cubic Al3 O12 Sc2 Tm3 (space group Ia-3d, #230), temperature: 300, grain: 20, mass of: Tm, mass: 87.6 by Boltzmann equation in r²SCAN, with Tm's mass set to 87.6 → average lattice thermal conductivity at 300 K (BTE, r2SCAN) with the atomic mass of one element changed 4.99 W/(m·K), largest principal value of the r2SCAN BTE lattice thermal conductivity tensor at 300 K with the mass of one element artificially altered 4.99 W/(m·K), minimum over directions of the lattice thermal conductivity κ_l at 300 K from r2SCAN Boltzmann transport with mass substitution on one element 4.99 W/(m·K), ratio of maximum to minimum directional lattice thermal conductivity at 300 K from the Boltzmann transport equation with r2SCAN and an altered atomic mass for one element 1.00, orientationally averaged lattice thermal conductivity κ_l at 300 K with monoisotopic elements and mass substitution on one species (Peierls–Boltzmann equation, r2SCAN) 5.08 W/(m·K), mean fractional linewidth ⟨Γ/ω⟩ at T = 300 K from the phonon BTE (r2SCAN, one element assigned a different mass) 1.85 %
rhombohedral As3 Y4 (space group R-3m, #166) by optB86b-vdW → crystallographic density D_x 5.24 g/cc, ΔE vs. competing phases 53 meV per atom, density of states at the Fermi level 0.36 per eV per atom
triclinic Mn1 O8 P2 Sr1 Zn1 (space group P-1, #2) by r²SCAN+U → crystallographic density D_x 4.16 g/cc, ΔE vs. competing phases 14 meV per atom
ScGe (space group Cmcm) by DFT-r2SCAN → λ_ep⟨(ħω)²⟩ in r²SCAN, including any correction for spin–orbit coupling 141 meV², Allen-Dynes logarithmic average frequency ω_ln (r2SCAN, any SOC correction included) 19.9 meV
hexagonal Bi5 Sc6 Te1 (space group P-62m, #189) by linear response in r²SCAN → λ_ep 0.14
orthorhombic F11 Hf2 La1 (010) surface (space group Ibam, #72) by r²SCAN+rVV10 → surface energy σ 0.62 J/m2
ErCrO4 (space group I41/a) by r²SCAN+U → atomic volume 11.4 A^3/atom [observed: ErCrO4 (I41/amd): volume 12.84 Å³/atom (diffraction)]
rhombohedral Mg1 Mn1 O6 Ti2 (space group R3, #146) by r²SCAN+U → wavenumber of the lowest optical phonon at the Γ point 183 1/cm
rhombohedral Fe9 Hf2 Th1 (space group R-3m, #166) by DFT-r2SCAN → magnetic moment 1.53 μ_B/atom
rhombohedral Al10 Cd1 O16 (space group R3m, #160), temperature: 300, mass of: Cd, mass: 65.4 by Boltzmann equation in the hybrid HSE06, with Cd's mass set to 65.4 → average κ_L at 300 K (HSE06 BTE, one element's mass modified) 11.82 W/(m·K), maximum directional κ_lat at T = 300 K from the phonon BTE with HSE06 force constants and an artificial mass for one element 13.24 W/(m·K), lattice thermal conductivity along the least conductive direction at 300 K (BTE, HSE06, atomic mass of one element changed) 11.11 W/(m·K), κ_L,max/κ_L,min at 300 K (HSE06 phonon BTE, mass of one element altered) 1.19, HSE06-BTE mean phonon thermal conductivity κ_ph at 300 K with no isotope disorder and the mass of one element substituted 11.89 W/(m·K), mean frequency-normalised phonon broadening at 300 K from HSE06 Boltzmann transport with one element's atomic mass artificially changed 1.23 %
monoclinic Mg2 Ni1 O8 Ta2 (space group C2/m, #12) by DFT-r2SCAN → atomic volume 11.3 A^3/atom
HfZr5N4 (space group C2/m) by r²SCAN, from the optical spectrum → plasma frequency of the Drude term 3.40 eV
monoclinic Ca1 Cu1 Ge2 O6 (space group C2/c, #15) by HSE06, on the structure from r²SCAN+U, of the electrons alone, at long wavelengths → double refraction 0.075, index of refraction 1.851
rhombohedral Li3 Sc5 Se8 (space group R-3m, #166) by linear response in r²SCAN → λ_ep 0.23
cubic ordered Mg₀.₅Zn₀.₅Ni₃N (space group Fm-3m, #225) by DFT-r2SCAN → crystallographic density D_x 7.39 g/cc, ΔE vs. competing phases 60 meV per atom, crystal binding energy relative to isolated atoms 4.23 eV per atom, density of states at the Fermi level 0.52 per eV per atom
monoclinic Cs3 Er5 P6 S24 (space group Cc, #9) by HSEsol → optical dielectric constant 4.06
hexagonal Ba1 Ge1 O6 Te1 (space group P-6c2, #188) by DFT-HSE06 → computed band gap 4.95 eV
hexagonal S1 Sb3 Zr5 (10-11) surface (space group P6₃/mcm, #193) by DFT-PBEsol → WF 3.77 eV
rhombohedral ordered Ba₀.₈Sr₀.₂O (space group R-3m, #166) by r²SCAN+rVV10 → bulk modulus K 82 GPa
BaCrN2 (space group P4/nmm) by DFT-r2SCAN → E_f -0.79 eV per atom
monoclinic chromium(II,III) fluoride (Cr₂F₅) (space group C2/c, #15) by r²SCAN+U → atomic volume 12.8 A^3/atom [observed: volume 12.87 Å³/atom (diffraction)]
tetragonal Al1 Cu1 Ni1 (103) surface (space group P4mm, #99), NM calculation by DFT-r2SCAN → surface energy σ 1.75 J/m2
Co2P2O7 (space group P21/c) by r²SCAN+U (remark: without scattering by spins) → a-axis lattice thermal conductivity κ_lat at 300 K (r2SCAN+U, phonon BTE) 1.62 W/(m·K), b-axis κ_L at 300 K from the phonon BTE with r2SCAN+U 1.95 W/(m·K), phonon thermal conductivity in the c direction at 300 K from the BTE with r2SCAN+U force constants 1.44 W/(m·K), maximum directional κ_L at 300 K from the r2SCAN+U phonon Boltzmann transport equation 1.95 W/(m·K), κ_l,avg (300 K, isotopically pure, BTE, r²SCAN+U) 1.68 W/(m·K)
wurtzite-derived Mg₂PN₃ by DFT-r2SCAN → lattice thermal conductivity κ_a at 300 K from r2SCAN BTE calculations 22.40 W/(m·K), component of the lattice thermal conductivity tensor along b at 300 K (DFT-r2SCAN, BTE) 29.08 W/(m·K), c-axis lattice thermal conductivity at 300 K from the Boltzmann transport equation with r2SCAN 31.98 W/(m·K), phonon mean free path at which the normalized cumulative κ_L reaches 0.5 (BTE with r2SCAN, T = 300 K) 108.8 nm, isotopically pure average lattice thermal conductivity at 300 K (r2SCAN, BTE) 28.52 W/(m·K), 4-phonon to total scattering rate ratio for heat-carrying modes (phonon BTE, r2SCAN, 300 K) 5.8 %
triclinic Bi1 Hg2 I2 (space group P-1, #2) by r²SCAN+rVV10 → computed direct gap E_g^dir 1.82 eV
BaNdAl3O7 (space group Cmm2) by DFT-HSE06 (remark: 4f levels left out) → computed band gap 5.98 eV
Ag3PS4 (space group Pmn21) by an optimally tuned hybrid (PBE-based, with a spin-orbit correction) → computed E_g^dir − E_g (optimally tuned hybrid) 0.02 eV
cubic Ca1 O4 Y2 (space group Fd-3m, #227) by DFT-r2SCAN → lattice thermal conductivity κ_a at 600 K from r2SCAN BTE calculations 7.68 W/(m·K), component of the lattice thermal conductivity tensor along b at 600 K (DFT-r2SCAN, BTE) 7.68 W/(m·K), c-axis lattice thermal conductivity at 600 K from the Boltzmann transport equation with r2SCAN 7.68 W/(m·K), phonon mean free path at which the normalized cumulative κ_L reaches 0.5 (BTE with r2SCAN, T = 600 K) 54.6 nm, isotopically pure average lattice thermal conductivity at 600 K (r2SCAN, BTE) 7.70 W/(m·K), 4-phonon to total scattering rate ratio for heat-carrying modes (phonon BTE, r2SCAN, 600 K) 7.4 %
GdAl22O34 (space group P-1) by DFT-r2SCAN → modulus of elasticity in shear 74 GPa, Young's modulus 193 GPa
Ca4TeSe3 (space group R3m), temperature: 300 by Boltzmann equation in r²SCAN → BTE-calculated mean phonon thermal conductivity κ_ph at 300 K using the r²SCAN functional 3.03 W/(m·K), lowest directional κ_L at 300 K (r2SCAN, phonon BTE) 1.74 W/(m·K), κ_L anisotropy (max/min) at 300 K from the r²SCAN phonon BTE 2.12, r2SCAN BTE mode-averaged phonon linewidth normalized by frequency at 300 K 1.71 %, ratio of coherence conductivity κ_c to total lattice thermal conductivity κ_L at 300 K (BTE with the r2SCAN functional) 2.76 %
tetragonal Nb2 O6 Sc1 (space group P4₂/mnm, #136) by DFT-r2SCAN → magnetic moment 0.00 μ_B/atom
tetragonal Ba1 La1 Nb2 O6 (space group P4/mmm, #123), start: r²SCAN by G₀W₀@r²SCAN → quasiparticle renormalization factor Z at E_F from G₀W₀ on top of r²SCAN 0.611, band narrowing at E_F from r2SCAN to G0W0 -62 %, G0W0 occupied bandwidth (r2SCAN starting point) 1.65 eV